DFT results

When hexagonal BaAgAs (P63/mmc, hexagonal) (+3% biaxial (10-10) strain at constant perpendicular cell length) is calculated with HSEsol, the computed band gap is 0.3 eV.
When orthorhombic HfZr2VN4 (Pmm2, orthorhombic) (ferromagnetic (001) sheets with alternating magnetization) is calculated with DFT-PBE, the volume is 11 Å³/atom.
We ran DFT-PBE on trigonal RuCo5 (P-3m1, trigonal) (-3.6% biaxial (0001) strain at constant perpendicular cell length) and found that its density of states within about 0.4 eV of the Fermi level is 1.021 states/eV per atom, its spin polarisation near the Fermi level is -32.90 %, its largest spin moment on one atom is 1.586 μB and its mean in-plane stress, positive in tension is -23.15 GPa.
We ran MACE-MPA-0 (machine-learned potential) on orthorhombic potassium metastannate (K2SnO3) (Pnma, orthorhombic) (biaxially strained by +4.5% in the (100) plane) and found that its volume is 20 Å³/atom. When unstrained K2SnO3 (Pnma) is measured, the volume is 17.66 Å³/atom (diffraction).
When tetragonal TaZr2C3 (I4/mmm, tetragonal) (same cell size and shape as TaZr2N3) is calculated with DFT-PBEsol, the mean distance to the nearest neighbour is 2.211 Å and the mean distance from the C site to its 6 nearest neighbours is 2.246 Å.
We ran DFT-HSE06 on tetragonal niobium monophosphide (NbP) (I41md, tetragonal) (biaxially strained by -3% in the (001) plane) and found that its computed band gap is 0.0 eV. Experiment gives unstrained NbP (I41md) a band gap of 0 eV (a metal, no gap).
We ran DFT-PBE on Cd3S2Te (P3m1) (-3% biaxial strain in the (0001) plane) and found that its energy relative to the unstrained cell is 14.27 meV/atom and its mean in-plane stress, positive in tension is -2.587 GPa.
When orthorhombic Ta7TiC8 (Pmmm, orthorhombic) (biaxially strained by +0.8% in the (001) plane) is calculated with PET-OMat-S (machine-learned potential), the energy relative to the unstrained cell is 2.577 meV/atom and the mean in-plane stress, positive in tension is 4.590 GPa.
When trigonal elemental selenium (P3121, trigonal) (uniaxial strain ∥ [11-20]: -1%) is calculated with PBE+D3+SOC (remark: doubtful: it relaxed to a cell whose proportions differ from the given one's by over 8%), the hole mass (harmonic mean over directions) is 0.145 m_e, the energy relative to the unstrained cell is 0.147 meV/atom and the uniaxial stress, positive in tension is -0.244 GPa. When unstrained Se (trigonal, P3121) is measured, the hole mass is 1.4 m_e (density-of-states).
We ran DFT-PBEsol on orthorhombic Zr2SiGe (Pmmm, orthorhombic) (same cell size and shape as Ti2SiGe) and found that its lowest optical phonon at the zone centre (negative if imaginary) is 129.6 cm⁻¹.
When cubic BST 50/50 (BaSrTi2O6) (Fm-3m, cubic) (under 7.5 GPa) is calculated with DFT-PBE, the lattice constant a is 7.848 Å, the density is 5.725 g/cm³ and the mean distance to the nearest neighbour is 2.125 Å.
When AlIn3N4 (Pm-3m) is calculated with DFT-r2SCAN, the bulk modulus is 201 GPa.